DFT results

Within r²SCAN, Reuss's bound at 300 K, LaMn<sub>4</sub>Si<sub>2</sub> [Cmmm] is found to have a B<sub>R</sub> (300 K, r2SCAN) of 75.5 GPa.
In the lab, B6O (R-3m) shows a bulk modulus of 221 GPa (ceramic, 298 K, with <1% B2O3, extrapolated to zero porosity). α-B<sub>6</sub>O was studied in r²SCAN, Reuss's bound at 300 K, where its B<sub>R</sub> (300 K, r2SCAN) equals 224.9 GPa.
K<sub>2</sub>Pb(OH)<sub>6</sub> [R-3] was studied in r²SCAN+rVV10, Reuss's bound at 300 K, where its B<sub>R</sub> (300 K, r2SCAN) equals 35.8 GPa.
Within r²SCAN, Reuss's bound at 300 K, ScRuSi [P-62m] is found to have a B<sub>R</sub> (300 K, r2SCAN) of 159.9 GPa.
Measurements on MnGe (P213) find a bulk modulus of 106 GPa (cubic B20, powder, neutron diffraction under pressure). Within r²SCAN, Reuss's bound at 300 K, MnGe [P2<sub>1</sub>3] is found to have a B<sub>R</sub> (300 K, r2SCAN) of 64.5 GPa.
Heusler ScPd<sub>2</sub>Sn was studied in r²SCAN+rVV10, Reuss's bound at 300 K, where its B<sub>R</sub> (300 K, r2SCAN) equals 133.8 GPa.
Experiment gives TaC (Fm-3m) a bulk modulus of 283 GPa (rock salt, single crystal, from measured single-crystal elastic constants). Within r²SCAN, Reuss's bound at 300 K, rock-salt TaC [Fm-3m] is found to have a B<sub>R</sub> (300 K, r2SCAN) of 329.0 GPa.
Within r²SCAN, Reuss's bound at 300 K, LN-type ZnSnO<sub>3</sub> is found to have a B<sub>R</sub> (300 K, r2SCAN) of 185.4 GPa.
VP2 [C2/m] was studied in r²SCAN, Reuss's bound at 300 K, where its B<sub>R</sub> (300 K, r2SCAN) equals 153.1 GPa.
When ScSb (Fm-3m) is measured, the bulk modulus is 58 GPa. Within r²SCAN, Reuss's bound at 300 K, rock-salt ScSb [Fm-3m] is found to have a B<sub>R</sub> (300 K, r2SCAN) of 67.8 GPa.
Li<sub>4</sub>AgF<sub>5</sub> [R-3m] was studied in r²SCAN, Reuss's bound at 300 K, where its B<sub>R</sub> (300 K, r2SCAN) equals 65.9 GPa.
In the lab, Ta2N (phase not stated) shows a bulk modulus of 360 GPa. β-Ta<sub>2</sub>N was studied in r²SCAN, Reuss's bound at 300 K, where its B<sub>R</sub> (300 K, r2SCAN) equals 293.6 GPa.